Simulation summary

formula  symmetry  case  functional  remark  theoretical Eg (direct) [eV]  observed
yttrium monoaluminate  No. 167  -  DFT-PBEsol  -  5.082  -
AlGa3In2N6  No. 8  -1.5% biaxial strain in the (001) plane  HSE06@PBE  -  2.170  -
CuAu-ordered In0.5Ga0.5P  No. 115  -2% biaxial strain in the (001) plane  GW (G₀W₀@PBE)  -  1.442  unstrained In0.5Ga0.5P (alloy, F-43m): band gap = 1.92 eV (298 K, totally disordered alloy, near 1:1 Ga:In)
AgKBr2  No. 164  -  TPSS  -  2.612  -
Y2ScAlO6  P4/mmm  -  DFT (r2SCAN)  -  2.929  -
Hg2Cd4SSe5  No. 156  +1.6% biaxial strain in the (11-20) plane, other dimensions held  HSE06+D3(BJ)  -  0.606  -
magnesium dihydride  No. 62  -  vdW-DF  -  3.708  -
platinum disulphide  No. 164  -  r2SCAN+rVV10  doubtful: it relaxed to a cell whose proportions differ from the given one's by over 8%  1.195  -
ordered In0.5GaAl0.5O3  No. 146  -0.75% uniaxial strain along [1-100]  DFT (LDA)  -  3.139  -
carbon dioxide  No. 182  -  DFT-PBE  -  5.913  -
rock salt rubidium chloride  -  -  PBE+D3(BJ)  -  5.056  band gap = 8.2 eV (NaCl type)
Mg6S5Se  P3m1  +2% biaxial strain in the (10-10) plane, other dimensions held  DFT-PBEsol  -  2.406  -
Hf3ZrO8  Pmm2  -  rSCAN  -  5.071  -
ZnCd2Se3  No. 119  +2% biaxial strain in the (001) plane  HSE06@PBE  -  1.501  unstrained ZnCd2Se3 (alloy, P63mc): band gap = 1.99 eV (295 K, photoluminescence)
ordered Mg0.25Zn0.75O  No. 160  -1.5% biaxial strain in the (10-10) plane  DFT (r2SCAN)  -  1.475  Mg0.25Zn0.75O (alloy, P63mc): band gap = 3.83 eV (film, optical absorption)
Mo2WS4Se2  No. 156  +2.25% uniaxial strain along [1-100], other dimensions held  rev-vdW-DF2  -  0.825  -
ordered SnS1.75Se0.25  No. 6  +3% uniaxial strain along [100], other dimensions held  HSE06@PBE  -  1.673  -
sodium yttrium tetrafluoride  No. 166  -  HSE06@PBE  -  9.287  -
RbAgO  I4/mmm  -  GLLB-SC  -  3.696  -
Ag7InO4  No. 10  -  HSEsol  -  1.780  -
ordered In0.75Ga0.25N  No. 156  -0.8% uniaxial strain along [0001]  hybrid DFT (HSE06)  -  0.890  -
ZnSnS3  P3m1  started as P3m1  HSE06@PBE  -  1.953  -
wurtzite tin monocarbide  -  +0.75% biaxial strain in the (0001) plane  GLLB-SC  -  1.131  -
ordered W0.75Mo0.25SeTe  No. 156  -  HSEsol  -  0.927  -
Li2MgSi2O6  R-3  at 6 GPa  HSE06@PBE  -  8.341  -
Y2MgO4  No. 139  -  HSE06@PBE  -  4.973  -
ZrAl2BaO6  No. 11  -  rev-vdW-DF2  -  2.568  -
InBi2ScO6  No. 148  -  hybrid DFT (HSE06)  -  4.038  -
Al2B2N3P  No. 38  -  DFT-PBE  -  0.424  -
3R-copper scandium oxide  -  -  DFT-PBE  -  2.347  optical gap = 3.88 eV (3-layer polytype, powder, UV-vis absorption spectra)
TiCdPAs  No. 160  +2% biaxial strain in the (0001) plane  hybrid DFT (HSE06)  -  1.586  -
Lu4ScGaAl2O12  R3  +2.4% uniaxial strain along [1-100]  PBE0  -  6.308  -